Simulation summary

C54-titanium disilicide, (100) surface plane, 6.0 Å film by GGA-PBE → DOS within ~0.2 eV of EF 0.720 states/eV per atom
NaLiAg2Cl4 (Pmm2, no. 25), Ca_Li center, 1 in 4 by GGA-PBE (remark: doubtful: it includes the strain energy of another functional's geometry) → substitution energy -0.46 eV
zinc-blende cadmium selenide (F-43m, no. 216), (110) surface plane, 13.1 Å film by PBE+D3(BJ) → ionization potential 5.70 eV [experiment: CdSe (phase not stated): ionisation energy = 6.62 eV (single crystal, (110) face, 1x1 surface)]
ThOs2Si2 (I4/mmm, no. 139), (100) surface plane, 6.3 Å film by PET-OMat-S (machine-learned potential) → surface energy γ 2.15 J/m²
HfZrN (Pmn21, no. 31), (100) surface plane, 8.2 Å film by GGA-PBE → surface energy γ 2.26 J/m²
Ag4WO4 (I4/mmm, no. 139) by PET-OMat-S (machine-learned potential) → average volume per atom 14.7 A^3/atom
Cd3SeTe2 (Cm) by LDA → average volume per atom 31.5 A^3/atom
Ge7C (P3m1), neutral C interstitial, 32-atom cell by rev-vdW-DF2 → DOS within ~0.4 eV of EF 0.164 states/eV per atom
Bi3SbSe3Te3, Sn_Bi center (site 1 of 3) in a sheet, 1 in 6 by GGA-PBEsol → a-axis lattice constant 4.176 Å, unit-cell edge length b 7.250 Å, separation of the outermost nuclei along the surface normal 7.427 Å, average nearest-neighbor distance at the 6-coordinate dopant site 2.953 Å, ΔA_atom/A_atom -0.632 %
VP2O7 (P21, no. 4) by GGA-PBE → E_f -2.20 eV per atom
MgSc7 (P-6m2, no. 187), neutral V_Sc center (site 3 of 3), 24-atom cell, Sc-rich by SevenNet-l3i5 (machine-learned potential) → E_f 1.80 eV
Ge3Si7 (Imm2, no. 44) by GFN1-xTB (tight binding) → shear modulus (VRH average) 42.55 GPa, VRH Young's modulus 108.5 GPa
BiSbTe3 (P21/m) by PBE+D3(BJ) → a-axis lattice constant 7.499 Å, unit-cell edge length b 4.327 Å, lattice parameter c 10.31 Å, ρ_calc 7.296 g/cm3, avg. NN distance rNN 3.034 Å, lattice angle β of the conventional cell 103.9 °
Si4C3Ge (P-43m, no. 215), B_Si center, 1 in 32 by r²SCAN+D3(BJ) (remark: doubtful) → DOS within ~0.4 eV of EF 0.133 states/eV per atom
Ti2CdPb (I4/mmm), neutral Ti-on-Cd antisite, 32-atom cell, from the pure elements by GGA-PBE → E_f 0.13 eV
PdTeSe (P3m1, no. 156), (11-20) surface plane, 9.8 Å film by rev-vdW-DF2 → surface energy γ 0.82 J/m²
Pb4GeSeTe4 (R3m, no. 160), (11-20) surface plane, 8.8 Å film by GGA-PBEsol → calculated energy gap 0.75 eV
CsPbBrCl2 (P4/mmm, no. 123) by GGA-PBEsol → average volume per atom 37.1 A^3/atom
WSeTe (P63mc), Sb substituting for Se, 1 in 8 by optB88-vdW → calculated widest band gap in the vicinity of the Fermi level 0.630 eV, calculated energy gap between occupied and unoccupied states 0.000 eV
In3AlGa2Se4Te2, nanosheet by r²SCAN+rVV10 (remark: doubtful) → electron affinity χ 3.74 eV
zirconium germanate (ZrGeO4) (I41/a, no. 88), (001) surface plane, 7.9 Å film by GGA-PBE → surface energy γ 0.87 J/m²
α-cadmium sulfate, (100) surface plane, 6.6 Å film by GGA-PBE → ionization potential 7.63 eV
Si3C2Ge (I-4m2, no. 119), Bi_Si center (next to 4 C), 1 in 15 by r²SCAN → DOS within ~0.4 eV of EF 0.222 states/eV per atom
MgZn3O4 (Amm2, no. 38), neutral V_O center (next to 1 Mg and 3 Zn), 32-atom cell by HSE → calculated widest band gap in the vicinity of the Fermi level 2.577 eV, calculated energy gap between occupied and unoccupied states 2.577 eV [experiment: Mg0.25Zn0.75O (alloy, wurtzite, P63mc): band gap = 3.8 eV (film, 300 K, optical absorption)]
V6IrCo (Pm-3, no. 200) by GGA-PBEsol → a-axis lattice constant 4.667 Å
Al3Si (P63/mmc, no. 194) by LDA → DOS within ~0.4 eV of EF 0.437 states/eV per atom, maximum phonon frequency at Γ (simulation cell) 355.0 cm⁻¹
SnGe4STe4 (Cm, no. 8) by PET-OMat-S (machine-learned potential) → bulk modulus B0 30 GPa
WSSe, neutral S_Se center in a sheet, 36-atom cell by GGA-PBE (remark: doubtful) → electron affinity χ 3.43 eV
hexagonal lanthanum chloride (P63/m, no. 176), (0001) surface plane, 4.4 Å film by HSE → electron affinity χ 2.73 eV
Ta2WMo2 (Fmmm, no. 69) by PET-OMAD-S (machine-learned potential) → shear modulus (VRH average) 72.43 GPa, VRH Young's modulus 196.5 GPa, Voigt-Reuss-Hill Poisson ratio ν_VRH 0.357, vL (polycrystal) 4.648 km s⁻¹, polycrystalline transverse sound velocity 2.193 km s⁻¹, Debye temperature from elastic wave velocities 290.0 K
Pd3IrCo6 (Pm) by SevenNet-0 (machine-learned potential) → shear modulus (VRH average) 61.26 GPa, VRH Young's modulus 164.0 GPa, maximum phonon frequency at Γ (simulation cell) 271.4 cm⁻¹, mixing energy relative to Ir2Co3 and Pd2Co3 in the R-3m structure 14.40 meV per atom
Ga5P2As3 (Cm), (010) surface, 7.9 Å film by revPBE → electron affinity χ 3.81 eV